zinc-blende HgSe (space group F4̄3m, no. 216), -1% [111] uniaxial strain | Stillinger-Weber (force field) | energy relative to the unstrained cell 0.523 meV/atom | uniaxial stress, positive in tension -0.592 GPa
Hf₂MoN₂V (space group Pm, no. 6) | DFT (PBEsol) | density of states within about 0.2 eV of the Fermi level 0.583 states/eV per atom | shear modulus (Hill average) 122.8 GPa | Young's modulus (Hill average) 314.7 GPa | Drude plasma energy (mean over directions) 3.433 eV | resistivity times mean free path, ρλ (mean over directions) 14.95 10⁻¹⁶ Ω m² | Poisson's ratio (Hill average) 0.282
NTiZr (space group Cmmm, no. 65) | DFT (PBEsol) | volume 13.9 Å³/atom
KMgBiCl6 (space group P312) | PBEsol+D3 | formation energy -1.65 eV/atom
SrAu2Zn (space group R-3m) | optPBE-vdW | density of states within about 0.2 eV of the Fermi level 0.375 states/eV per atom | mean Fermi velocity 8.276 10⁵ m/s | shear modulus (Hill average) 21.09 GPa | Young's modulus (Hill average) 55.95 GPa | elastic constant C11 95.58 GPa | elastic constant C12 49.16 GPa
AsBe₂Na₂P (space group Imma, no. 74) | LDA (VWN) (remark: doubtful: it includes the strain energy of another functional's geometry) | energy of mixing from NaBeP and NaBeAs in the P4/nmm structure 0.963 meV/atom
AlCa₃O (space group Pm3̄m, no. 221), +1% [110] uniaxial strain | AM05 | density of states within about 0.2 eV of the Fermi level 0.699 states/eV per atom
MoRh₂Ru₄W (space group Amm2, no. 38) | DFT (PBEsol) | phonon-limited resistivity at 300 K 12.6 μΩ cm
C₂KNaPd (space group P3m1, no. 156) | hybrid DFT (HSE06) | calculated smallest direct gap 2.016 eV
HfN₂Zr (space group P4/mmm, no. 123) | DFT (LDA) | formation energy -2.19 eV/atom
BaScZn (space group P4/mmm, no. 123) | PET-MAD-S 1.6 (machine-learned potential) | shear modulus (Hill average) 17.00 GPa | Young's modulus (Hill average) 43.37 GPa | elastic constant C11 47.59 GPa | elastic constant C12 19.84 GPa | elastic constant C13 26.20 GPa | elastic constant C33 52.71 GPa
Fr₂I₅MoO (space group I4mm, no. 107) | hybrid DFT (HSE06) (remark: not the ground state; without LO-TO splitting) | highest zone-center phonon frequency 1027 cm-1
AuSnBi (space group P3m1) | DFT (LDA) | density of states within about 0.2 eV of the Fermi level 0.453 states/eV per atom | mean Fermi velocity 11.05 10⁵ m/s
Al2InGaAsSb3 (space group Amm2) | DFT (PBEsol) | bulk modulus 52 GPa
Cd₃SSe₄Sn₂ (space group R3m, no. 160) | PET-OMat-S (machine-learned potential) | volume 24.8 Å³/atom
Ag₅AuTi₂ (space group Cmmm, no. 65) | DFT (PBEsol) | volume 16.4 Å³/atom
Hf₄S₃Se₃Te₂ (space group P3m1, no. 156) | hybrid DFT (HSE06) | calculated band gap 0.00 eV
Ge₂HfO₈Zr (space group I4̄m2, no. 119) | PET-MAD-S 1.6 (machine-learned potential) | elastic constant C44 92.91 GPa | Poisson's ratio (Hill average) 0.310 | longitudinal speed of sound in a polycrystal 7.252 km/s | transverse speed of sound in a polycrystal 3.802 km/s | elastic Debye temperature 557.8 K
K2Mg2AsP (space group P21/m), 2 + 2 superlattice | PET-OMAD-S (machine-learned potential) | shear modulus (Hill average) 19.18 GPa | Young's modulus (Hill average) 47.00 GPa | Poisson's ratio (Hill average) 0.225 | longitudinal speed of sound in a polycrystal 4.621 km/s | transverse speed of sound in a polycrystal 2.752 km/s | elastic Debye temperature 308.4 K
S₂Se₃TeV₃ (space group Cm, no. 8) | DFT (LDA) | net magnetic moment 0.24 μB/atom
Cr₂S₃Se (space group P3m1, no. 156), under 8 GPa pressure | r²SCAN+D3(BJ) | lowest optical phonon at the zone centre (negative if imaginary) 53.94 cm⁻¹
CuPdAg4 (space group C2/m) | DFT (r2SCAN) | formation energy 0.01 eV/atom
Mg2PN3 (space group Cmc21), -1% uniaxial strain along [001] | hybrid DFT (HSE06) | calculated band gap 5.09 eV; vs experiment: unstrained Mg2PN3 (Cmc21): band gap = 5.0 eV (powder, diffuse reflectance)
PtNbSe4 (space group P2/m) | DFT (r2SCAN) (remark: doubtful: it includes the strain energy of another functional's geometry) | formation energy -0.58 eV/atom